First-principles data

cubic NbCo2 (No. 227) by DFT (PBE) => electronic DOS in a window of about ±0.4 eV centered on the Fermi energy 1.504 states/eV per atom
trigonal Cd2HgSTe2 (No. 156), As at the Te position (next to 1 Cd and 3 Hg), sublattice concentration 1/8 by DFT (PBEsol) (remark: doubtful: the moment doesn't fit the electron count, so bands are partly filled on this k-mesh) => total spin moment ms of the cell 0.532 μB, maximum atom-resolved spin moment 0.063 μB
orthorhombic ordered CuIn0.5Ga0.5O2 (No. 51), Hg at the Ga position, sublattice concentration 1/4 by DFT (r2SCAN) => total spin moment ms of the cell 1 μB, maximum atom-resolved spin moment 0.115 μB
rhombohedral InGaZnO4 (No. 160), neutral O vacancy (next to 1 Ga and 3 Zn), 28-atom supercell, referenced to the pure elements by DFT (PBEsol) => energy of formation 4.33 eV
monoclinic ordered Sn0.1Si0.4Ge0.5 (No. 8), neutral Ge vacancy (site 4 of 5), calculated in a cell of 30 atoms by DFT (PBEsol) => electronic DOS in a window of about ±0.4 eV centered on the Fermi energy 0.202 states/eV per atom
ordered Ga0.5Al0.5N, thin (11-20)-oriented layer, ~8 Å thick, outermost Al replaced by Y by DFT (PBEsol) => mean distance to the closest neighbouring atom 1.919 Å, vertical distance between the top and bottom atoms 7.038 Å, first-neighbor distance from a substitutional site to the film's host atoms 2.189 Å
GaAlSb2 (P3m1), neutral Al vacancy (site 3 of 3), 36-atom cell by DFT (PBE) (remark: doubtful) => total spin moment ms of the cell 0.970 μB
monoclinic Co2Al5 (No. 12) by DFT (PBE) => lattice constant a 8.476 Å, cell length b 3.614 Å, unit-cell parameter c 6.149 Å, angle between the a and c axes of the conventional cell 97.18 °
monoclinic ZrSnS2Se2 (No. 6) by DFT (LDA) => electronic DOS in a window of about ±0.2 eV centered on the Fermi energy 0.206 states/eV per atom
(110) fluorite-type LuH2 surface, 10.6 Å thick film by DFT (PBE) => vacuum work function 1.97 eV
(100) tetragonal GaAlWO6 surface (No. 113), 9.2 Å thick film by SevenNet-0 (machine-learned potential) => surface energy per unit area 1.02 J m-2
rhombohedral NiO (No. 166), P at the O position, sublattice concentration 1/14 by DFT (PBEsol) => theoretical widest gap in the density of states around EF 0.278 eV, theoretical occupied-unoccupied gap 0.000 eV; vs expt.: undoped NiO (R-3m): band gap 4.0 eV (powder, O K-edge x-ray emission and absorption)